DFT results

rhombohedral ZnHgS2(11-20) in R3m, 5.9 Å thin film; HSE06 hybrid DFT; surface energy 0.3 J/m2
Sc3Pd2In3 in P-62m, Zn substituting for In, 1 in 9; HISS (remark: doubtful: the average over energy may be far from the value at the Fermi level itself, and can even change the other way); density of states within about 0.4 eV of the Fermi level 0.444 states/eV per atom
tetragonal PdPt5Fe4 in P4/mmm, Ni-for-Fe substitution (site 2 of 2), doped with 25% nickel; WC; density of states within about 0.4 eV of the Fermi level 1.097 states/eV per atom; spin polarisation near the Fermi level -20.54 %; net spin moment of the cell 11.22 μB; largest spin moment on one atom 2.986 μB
rhombohedral Bi2SrLi4(11-20) in R-3m, 4.8 Å thin film; HSE12+SOC (remark: doubtful: it includes the strain energy of another functional's geometry); surface energy 0.5 J/m2
SrLaO in P-1; r2SCAN meta-GGA; lattice constant a 4.160 Å; lattice constant b 8.235 Å; lattice constant c 13.47 Å
monoclinic Sn8Au2PdAg3 in Pm; DFT (PBEsol); density of states within about 0.4 eV of the Fermi level 0.391 states/eV per atom; energy of mixing from Pd2AuSn4 and Ag2AuSn4 in the R-3m structure 3.704 meV/atom
orthorhombic Al4GaAu3La2 in C222, Lu-for-La substitution, substituted fraction x = 1/6; HSE06 hybrid DFT; density of states within about 0.4 eV of the Fermi level 0.351 states/eV per atom
tetragonal MnLiNaI4 in I-4; DFT-LDA (remark: doubtful); electron effective mass 6.47 m_e
α-V2Zn3O8, Ti-for-vanadium substitution, substituted fraction x = 1/4; r2SCAN meta-GGA; substitution energy 0.7 eV
KCdAs in P4/nmm, (100) surface, 9.0 Å film; PET-OMat-S (machine-learned potential); surface energy 0.3 J/m2
tetragonal NbZr4N4 in I4/m, neutral Zr on the Nb site, calculated in a cell of 36 atoms; HSE06 hybrid DFT; density of states within about 0.4 eV of the Fermi level 0.275 states/eV per atom
rhombohedral ZrP in R3m, As-for-P substitution (site 2 of 2), substituted fraction x = 1/14; PET-OMAD-S (machine-learned potential); substitution energy 0.7 eV
PtCu3Al in R3m, neutral Cu vacancy (next to 3 Al and 9 Cu), 35-atom cell; r2SCAN meta-GGA; density of states within about 0.4 eV of the Fermi level 0.387 states/eV per atom
NiPtTe10 in C2/m; r2SCAN meta-GGA; mean distance from Pt to its 6 nearest neighbours 2.720 Å; mean distance from Ni to its 6 nearest neighbours 2.632 Å
rhombohedral Zn2RbBO3Br2 in R32, neutral missing B atom, 36-atom supercell, referenced to the pure elements; HSE06 hybrid DFT; formation energy 11.4 eV
pyrite-type PbO2 in Pa-3, Co substituting for Pb, 1 in 8; r2SCAN meta-GGA; lattice constant a 5.277 Å; mean distance from the doped site to its 6 nearest neighbours 1.934 Å; change in volume per atom -4.952 %
hexagonal CrBaS3(10-10) in P63/mmc, 22.8 Å thin film; HSE06 hybrid DFT (remark: doubtful: it includes the strain energy of another functional's geometry); surface energy 0.2 J/m2
rock-salt ScS; r2SCAN meta-GGA; lattice constant a 5.210 Å [lab value: a = 5.192 Å (Guinier powder X-ray diffraction)]
hexagonal-diamond Ge in P63/mmc; DFT (PBEsol); volume 23 Å³/atom [lab value: Ge (Fd-3m): volume 22.64 Å³/atom (298 K, diffraction)]
orthorhombic BeSiN2(1 0 0) in Pna21, 5.0 Å thin film; DFT (PBEsol); electron affinity 2.8 eV
orthorhombic Ir2Mn3CrTi6 in Amm2; PET-OMat-S (machine-learned potential); bulk modulus 179 GPa
monoclinic La5As2P2Sb in C2/m; r2SCAN meta-GGA; density of states within about 0.4 eV of the Fermi level 0.144 states/eV per atom
orthorhombic Mo5W3N4 in Pmm2, neutral missing N atom (site 2 of 4), calculated in a cell of 24 atoms; r2SCAN meta-GGA; density of states within about 0.4 eV of the Fermi level 0.545 states/eV per atom
Ce2N2Se in P-3m1, (10-11) surface, 15.1 Å film; r2SCAN meta-GGA; ionization potential 2.8 eV
cubic Ir3Ru(1 1 1) in Pm-3m, 8.8 Å thin film; DFT (PBEsol); work function 5.5 eV
BaHBrCl in Pm; DSH; theoretical band gap 7.8 eV
rhombohedral AlPdSrBa in R3m; HSE06 hybrid DFT (remark: doubtful: it includes the strain energy of another functional's geometry); formation energy -0.5 eV/atom
trigonal MoAcGeO6 in P312, neutral H interstitial, calculated in a cell of 27 atoms; HSE06 hybrid DFT; net spin moment of the cell 4 μB; largest spin moment on one atom 1.605 μB
monoclinic CaLi2Br4(1 1 0) in C2/m, 8.1 Å thin film; TASK; theoretical smallest direct gap 6.686 eV
HfAgGe2 in P4/nmm; HISS; density of states within about 0.4 eV of the Fermi level 0.327 states/eV per atom
MgLaNi2As2 in C2/m, Pb substituting for Mg, 1 in 4; HSE06 hybrid DFT (remark: doubtful: it includes the strain energy of another functional's geometry); substitution energy 3.0 eV
orthorhombic MoWCr2C4 in Pmm2, Mn-for-Cr substitution (site 2 of 2), substituted fraction x = 1/8; HSE06 hybrid DFT; density of states within about 0.4 eV of the Fermi level 0.166 states/eV per atom